DFT results

LDA run on zinc-blende AlP (F-43m), Cd substituting for Al, 1 in 16 (remark: doubtful: it includes the strain energy of another functional's geometry) finished: substitution energy = 2.2 eV
rSCAN run on NbWS4 (Cm), sheet, 2 layers finished: density of states within about 0.2 eV of the Fermi level = 0.447 states/eV per atom
r2SCAN+D3(BJ) run on SnSSe (P21/m), sheet, 1 layer (remark: doubtful: it includes the strain energy of another functional's geometry) finished: formation energy = -0.4 eV per atom
PET-OMat-S (machine-learned potential) run on Co1 Ni2 Si6 (P3̄m1, No. 164) finished: volume = 13 Å³ per atom
r2SCAN+rVV10 run on Si2 Sn1 (P3m1, No. 156) finished: volume = 25 Å³ per atom
PBEsol run on Ca1 Mn1 Si1 (P4/nmm, No. 129), (100) facet, t_film = 3.9 Å finished: work function = 2.8 eV
PBEsol run on Al4 Cu1 Ru1 (I422, No. 97) finished: lattice constant a = 5.939 Å, lattice constant c = 5.114 Å, density = 5.019 g/cm³, mean distance to the nearest neighbour = 2.541 Å, shortest distance between two atoms = 2.541 Å
PET-MAD-S 1.6 (machine-learned potential) run on Nb1 S1 Se1 (P3̄m1, No. 164) (remark: doubtful: it includes the strain energy of another functional's geometry) finished: formation energy = -1.1 eV per atom
PET-MAD-S 1.6+D3(BJ) (machine-learned potential) run on Cl3 Li2 N3 Na1 Sc3 (Cm, No. 8), (010) facet, t_film = 5.0 Å finished: surface energy = 1.3 J/m²
Stillinger-Weber (force field) run on Cd8 S3 Se1 Te4 (P3m1, No. 156) finished: volume = 30 Å³ per atom
r2SCAN run on C4 Ge1 Si9 (Cm, No. 8), neutral missing C atom (site 4 of 4), relative to the pure elements, supercell of 42 atoms finished: formation energy = 0.9 eV
PBE run on Nb2SnS (Imm2) finished: density of states within about 0.2 eV of the Fermi level = 0.473 states/eV per atom, mean Fermi velocity = 3.237 10⁵ m/s
PBE+D3(BJ) run on H3 Mn1 Sn1 (Cmcm, No. 63), 2D slab, N = 2 layers (remark: doubtful) finished: work function = 4.4 eV
PBEsol run on SnHf3O8 (Immm), (001) surface, 6.8 Å film finished: electron affinity = 4.4 eV
PBEsol run on In2 O7 Si2 (C2/m, No. 12), N dopant on an O site (site 2 of 3), doped with 4.76% nitrogen finished: lattice constant a = 6.648 Å, lattice constant b = 8.676 Å, lattice constant c = 4.754 Å, mean distance from the doped site to its 2 nearest neighbours = 1.676 Å, change in volume per atom = 0.610 %
PBEsol run on CaScPt4 (F-43m), neutral Pt-on-Sc antisite, 24-atom cell finished: density of states within about 0.4 eV of the Fermi level = 0.664 states/eV per atom
PBE run on Ag1 P2 (P2₁/c, No. 14) finished: lattice constant a = 6.241 Å, lattice constant b = 5.116 Å, lattice constant c = 7.892 Å; vs experiment: a = 6.217, b = 5.059, c = 7.806 Å (on the paper's own axes)
PBE run on Bi1 Sb3 Te6, Br dopant on a Te site (site 1 of 6) in a sheet, 1 in every 12 substituted (remark: doubtful) finished: work function = 4.4 eV
PBEsol run on Fe2 Mn1 Ni9 (P4/mmm, No. 123), Co dopant on a Ni site (site 1 of 4), doped with 11.1% cobalt finished: density of states within about 0.4 eV of the Fermi level = 0.864 states/eV per atom, spin polarisation near the Fermi level = -30.53 %, net spin moment of the cell = 15.09 μB, largest spin moment on one atom = 3.138 μB
r2SCAN+SOC run on Ge2 Mo1 Si2 W1 (Amm2, No. 38) finished: density of states within about 0.2 eV of the Fermi level = 0.108 states/eV per atom
r2SCAN run on MgAgAs-type LuNiSb, (110) facet, t_film = 10.9 Å finished: calculated band gap = 0.0 eV
LDA run on B1 N1 (P6̄m2, No. 187) finished: volume = 9 Å³ per atom; vs experiment: B1 N1 (F-43m): volume 5.91 Å³/atom (diffraction)
PBEsol run on Co3 Ge2 Si1 Ti3 (P6̄2m, No. 189), As dopant on a Ge site, doped with 16.7% arsenic finished: density of states within about 0.4 eV of the Fermi level = 0.794 states/eV per atom
optB88-vdW run on Fe1 Mo1 P1 (Pnma, No. 62), (010) facet, t_film = 7.3 Å finished: work function = 4.5 eV